lithium tetraiodoaluminate in I-4 was studied in r²SCAN+D3(BJ), where its relative permittivity εr (electronic contribution, averaged over directions) equals 3.208, its zero-frequency electronic refractive index (directional average) equals 1.791 and its optical anisotropy Δn (ne − no) equals 0.023.
Experiment gives unstrained ZnGeAs2 (I-42d) a band gap of 1.16 eV (thermal gap, extrapolated to 0 K, conductivity). Within r2SCAN, chalcopyrite ZnGeAs2 in I-42d (-2% uniaxial strain along [100]) is found to have a calculated energy gap of 0.6 eV.
RbSrBiBr6 in P312 was studied in LDA (remark: without LO-TO splitting), where its highest phonon wavenumber at q = 0 (without LO–TO splitting) equals 164 cm⁻¹.
In experiments on MnFe2Al (Fm-3m), the saturation moment per atom is 0.295 μB (spontaneous magnetisation). MnFe2Al in Fm-3m was studied in LAK (remark: not the ground state), where its net spin moment equals 2.2 μB per atom.